First-principles data

DFT (r2SCAN) gives Sc3Mn2IrGe3 in Amm2 a net magnetic moment μ of 0.00 μB/atom.
DFT (r2SCAN) gives NbTa4S8 in P63/mmc, #194 a net magnetic moment μ of 0.12 μB/atom.
DFT (r2SCAN) gives Cu2IrO5 in C2/c a net magnetic moment μ of 0.00 μB/atom.
DFT (r2SCAN) predicts that Mn4As6S3 in R3m, #160 has a net magnetic moment μ of 0.00 μB/atom.
DFT (r2SCAN) gives Pd3Ag2 in R-3m a net magnetic moment μ of 0.14 μB/atom.
DFT (r2SCAN) gives TcNp3Na4N8 in R-3m, #166 a net magnetic moment μ of 0.00 μB/atom.
DFT (r2SCAN) predicts that InMn4Zr5 in P4/mmm, #123 has a net magnetic moment μ of 0.00 μB/atom.
DFT (r2SCAN) predicts that Li2MgIrO4 in P2/m has a net magnetic moment μ of 0.12 μB/atom.
DFT (r2SCAN) gives RuCo3Zr2 in R-3m, #166 a net magnetic moment μ of 0.64 μB/atom.
DFT (r2SCAN) gives Np2UCa3N6 in C2/m, #12 a net magnetic moment μ of 0.67 μB/atom.
DFT (r2SCAN) gives Sc2Mn3Fe in Cmcm a net magnetic moment μ of 0.58 μB/atom.
DFT (r2SCAN) gives InRh2Pu2 in P4/mbm, #127 a net magnetic moment μ of 1.98 μB/atom.
DFT (r2SCAN) gives Al4RhEuSi2 in P4/mmm, #123 a net magnetic moment μ of 0.00 μB/atom. Experiment gives Al4RhEuSi2 (P4/mmm) a saturation moment per atom of 0.875 μB (tetragonal ordered KCu4S3-type, single crystal, 1.8 K, isothermal magnetization).
r2SCAN+U gives CeUO4 in R-3m a net magnetic moment μ of 0.00 μB/atom.
DFT (r2SCAN) gives Pu2AgK3O9 in P-3m1, #164 a net magnetic moment μ of 0.00 μB/atom.
r2SCAN+rVV10 predicts that YCeRb2S4 in P2/m, #10 has a net magnetic moment μ of 0.12 μB/atom.